At the MACE-MPA-0 (machine-learned potential) level, Y2ScHf3Ir6 (space group Immm) (remark: doubtful: it relaxed to a cell whose proportions differ from the given one's by over 8%) shows an atomic volume of 18.5 Å3/atom. Experimentally, unstrained SrTa2O6 (Pnma) has a volume of 13.12 Å³/atom (diffraction). At the SevenNet-l3i5 (machine-learned potential) level, SrTa2O6 (space group C2/m) (+1% biaxial strain in the (100) plane) shows an atomic volume of 15.3 Å3/atom.